| crystal | space group | functional | magnetization M [μB/atom] | experimental value |
|---|---|---|---|---|
| Ti2Ta3Ni13Te2 | P-4m2 | r2SCAN meta-GGA | 0.00 | - |
| trigonal iron palladium | P3̄m1, #164 | r2SCAN meta-GGA | 1.70 | Fe0.5Pd0.5 (alloy, Fm-3m): saturation moment per atom = 1.586 μB |